1. PdPtGeSi (Pmn21): DFT (PBEsol) DOS near E_F (about ±0.4 eV) 0.258 states/eV per atom, energy relative to the composition-weighted average of Pt2GeSi and Pd2GeSi in their Pmn21 forms -6.261 meV/atom
2. α-quartz GeO2, (0001) facet, t_film = 5.8 Å: DFT (LDA) (remark: doubtful: it includes the strain energy of another functional's geometry) E_surf 1.89 J/m2
3. AlGa2P3 (P6_3mc), substitutional silicon impurity at the phosphorus site (Si_P) (next to 3 Al and 1 Ga), site fraction 1/18: PET-OMat-S+D3(BJ) (machine-learned potential) ΔE_sub 2.25 eV
4. AlAg (P-6m2), neutral silver monovacancy (V_Ag), (0001)-oriented, in-plane biaxial strain of +0.8%, supercell size 36 atoms: DFT (PBEsol) (remark: doubtful) DOS near E_F (about ±0.4 eV) 0.250 states/eV per atom
5. Tl2ZnI2Cl2 (P21): PBE0 calculated band gap 4.98 eV
6. rock salt InSe (Fm-3m), (110) facet, t_film = 10.5 Å: PW91 WF 4.35 eV; vs expt.: InSe (R3m): work function = 4.5 eV ((001) face, XPS secondary-electron cutoff)
7. romarchite (SnO), atomically thin sheet, layer count 2: DFT (LDA) electron affinity χ 3.95 eV; vs expt.: SnO (P4/nmm): electron affinity = 3.8 eV (printed film about 4 nm thick, UPS)
8. Fe3CoNi2 (C2/m), (010) surface, 5.4 Å film: DFT (PBEsol) net magnetization 1.96 μ_B/atom
9. Al4CuRu (P4/mmm): PW91 DOS near E_F (about ±0.4 eV) 0.482 states/eV per atom
10. Cd9TeSe8 (Cm), middle dopant pair: SevenNet-l3i5 (machine-learned potential) pair binding energy (negative = bound) -0.017 eV
11. BiSn2Sb3Te8 (Pm): DFT (PBE) formation energy -0.06 eV per atom
12. MoO3-II (P2_1/m), atomically thin sheet, layer count 2: rev-vdW-DF2 cleavage energy E_cl 0.28 J/m2
13. Ag3Pd (P-6m2): PET-MAD-S 1.6 (machine-learned potential) volume per atom 16.7 Å³ per atom
14. ZnNi, slab model of the (110) surface, approx. thickness 8 Å, Hg instead of the outermost Zn: DFT (PBE) DOS near E_F (about ±0.2 eV) 0.610 states/eV per atom
15. Cd3ZnTe3S (R3m): DFT (r2SCAN) volume per atom 30.6 Å³ per atom
16. AgLi (R-3m): PBE+D3(BJ) (remark: doubtful: it includes the strain energy of another functional's geometry) formation energy -0.16 eV per atom
17. Ga5AlP6 (Cm), (010) facet, t_film = 17.5 Å: revPBE+D3(BJ) calculated direct band gap 1.573 eV
18. inverse Heusler CoMn2Si, (110) facet, t_film = 4.0 Å: DFT (r2SCAN) WF 4.24 eV
19. Li2MnO2 (P-3m1), N substituting for O, 25% N: HSE03 calculated electronic gap between occupied and empty levels 0.000 eV, total magnetic moment per cell 9 μB, largest local magnetic moment (spin contribution) 4.533 μB
20. BaNCSCl (P2_1/m), (010) facet, t_film = 9.1 Å: optB86b-vdW electron affinity χ 1.88 eV
21. ordered In0.5Ga0.5Sb (P3m1), (11-20) facet, t_film = 6.7 Å: DFT (PBEsol) valence band maximum below the vacuum level 4.93 eV
22. GaLuO3 (C2/m): MACE-MPA-0 (machine-learned potential) volume per atom 13.1 Å³ per atom
23. ordered W0.5Mo0.5N (Pmm2), substitutional chromium impurity at the molybdenum site (Cr_Mo), site fraction 1/8: DFT (PBEsol) DOS near E_F (about ±0.4 eV) 0.518 states/eV per atom, spin polarization near the Fermi level 4.16 %, total magnetic moment per cell 1.903 μB, largest local magnetic moment (spin contribution) 1.782 μB
24. 1T-TiSe2 (P-3m1), atomically thin sheet, layer count 4: DFT (r2SCAN) DOS near E_F (about ±0.2 eV) 0.231 states/eV per atom
25. GeSc2S4 (I-4m2), (100) facet, t_film = 5.2 Å: DFT (PBE) electron affinity χ 3.95 eV
26. In5N2P3 (R3m): DFT (r2SCAN) formation energy -0.08 eV per atom
27. GaAlSbBi (R3m): MACE-MPA-0 (machine-learned potential) (remark: without LO-TO splitting) top zone-centre optical mode 268 cm^-1
28. Co3Ta (R-3m), (0001) facet, t_film = 4.1 Å: DFT (PBEsol) DOS near E_F (about ±0.2 eV) 0.926 states/eV per atom, spin polarization near the Fermi level -57.26 %, largest local magnetic moment (spin contribution) 1.031 μB
29. Mg2Pb (Fm-3m): DFT (r2SCAN) calculated direct band gap 0.432 eV
30. GeSi2N4 (Pm): DFT (PBE) lattice parameter along the a axis 7.808 Å, unit cell dimension b 2.988 Å, cell length c 7.818 Å
31. ordered Hf0.75Zr0.25O2 (Pmm2), substitutional scandium impurity at the hafnium site (Sc_Hf) (site 1 of 2), site fraction 1/6: PET-OMat-S+D3(BJ) (machine-learned potential) ΔE_sub 2.78 eV
32. RhRu2 (Cmcm), (001) facet, t_film = 8.5 Å: DFT (PBEsol) E_surf 2.84 J/m2